First-principles data

The (11-20) surface of Ga4NiCo2Ir [R-3m] (8.2 Å film) was studied in HISS (remark: doubtful: it includes the strain energy of another functional's geometry), where its surface energy per unit area equals 1.30 J m-2. Mn substituting for Cu in Cu3Sn [P63/mmc] (1 in 18) was studied in HISS, where its N(E) within ~0.4 eV of E_F equals 0.217 states/eV per atom, its spin polarisation of the electronic states near the Fermi level equals 2.11 %, its total magnetization of the cell equals 4.286 μB and its largest single-site spin moment (m_max) equals 4.424 μB. Within DFT-PBEsol, CuNiSr2 [P6_3/mmc] is found to have a formation energy of -0.05 eV atom⁻¹. Within DFT-PBEsol, the (001) surface of BeP2 [P41212] (17.0 Å film) is found to have an IP of 5.39 eV. Within DFT-PBEsol, La3B2N4 [Immm] is found to have a N(E) within ~0.2 eV of E_F of 0.150 states/eV per atom. Within DFT-r2SCAN, Bi substituting for Sb in Ba2LaSbO6 [C2/m] (1 in 4) (remark: doubtful) is found to have an energy of substitution of 2.74 eV. The (110) surface of ordered PbS0.5Se0.5 [I4_1/amd] (8.5 Å film) was studied in LAK (remark: doubtful: it includes the strain energy of another functional's geometry), where its surface energy per unit area equals 0.24 J m-2. Within DFT-HSE06, a neutral Rh vacancy (next to 12 Rh) in Rh3Cu [P-6m2] (36-atom cell, Cu-rich) (remark: doubtful: it includes the strain energy of another functional's geometry) is found to have a defect formation enthalpy ΔH_f of 1.52 eV. Within DFT-HSE06, Li substituting for Co in Ta2Co [I4/mcm] (1 in 8) is found to have a N(E) within ~0.4 eV of E_F of 0.667 states/eV per atom. Within rev-vdW-DF2, a neutral N interstitial in PdCu3 [P63/mmc] (24-atom cell) is found to have a N(E) within ~0.4 eV of E_F of 0.345 states/eV per atom. Within SOGGA, TaW3S5Se3 [Pm] is found to have a N(E) within ~0.4 eV of E_F of 0.237 states/eV per atom. Within PET-OMat-S (machine-learned potential), Na replacing Ta (Na_Ta) in α-ditantalum carbide (1 in 18) is found to have an energy of substitution of 3.75 eV. Within DFT (LDA), a neutral Ag vacancy in La2AgSi [P21/m] (32-atom cell, from the pure elements) (remark: doubtful: it includes the strain energy of another functional's geometry) is found to have a defect formation enthalpy ΔH_f of 1.11 eV. Ga3ZnY2 [P3m1] was studied in PET-MAD-S 1.6 (machine-learned potential), where its lowest zone-center optical phonon frequency (negative if imaginary) equals 89.40 1/cm. The (010) surface of Ga2CuAsSe2 [Cmc2_1] (3.4 Å film) was studied in SOGGA, where its computed smallest direct gap equals 1.457 eV. The (0001) surface of NiPd3Sb8 [R-3] (3.7 Å film) was studied in DFT-PBEsol (remark: doubtful), where its N(E) within ~0.2 eV of E_F equals 0.348 states/eV per atom. Within DFT-PBEsol, a neutral Cd vacancy (V_Cd) in ZnCdMgS3 [Cm] (36-atom cell, from the pure elements) is found to have a defect formation enthalpy ΔH_f of 4.29 eV. Cu3Co7 [Amm2] was studied in DFT-r2SCAN, where its atomic volume equals 11.0 A^3/atom. Te replacing Ag (Te_Ag) in delafossite silver aluminium oxide [R-3m] (14.3% Te) was studied in DFT-HSE06, where its computed largest spacing between adjacent energy levels near the Fermi level equals 1.792 eV and its computed highest occupied to lowest unoccupied eigenvalue gap equals 0.000 eV. In the lab, undoped AgAlO2 (3-layer polytype, R-3m) shows a band gap of 3.2 eV (powder, diffuse reflectance). Within PET-OMat-S (machine-learned potential), Sb replacing Te (Sb_Te) (site 1 of 3) in Hg6SSe2Te3 [P1] (1 in 9) is found to have an energy of substitution of 0.85 eV. The (001) surface of Ag5Pt2 [C2/m] (12.4 Å film) was studied in DFT-PBEsol, where its N(E) within ~0.2 eV of E_F equals 0.384 states/eV per atom. The (10-11) surface of corundum-type divanadium trioxide [R-3c] (6.0 Å film) was studied in DFT-r2SCAN, where its IP equals 4.14 eV. In replacing Mg (In_Mg) in AlMgB4 [P6/mmm] (1 in 4) was studied in PET-MAD-S 1.6 (machine-learned potential), where its energy of substitution equals 2.77 eV. SnAg2La [P6_3/mmc] was studied in r²SCAN+SOC, where its N(E) within ~0.4 eV of E_F equals 0.578 states/eV per atom.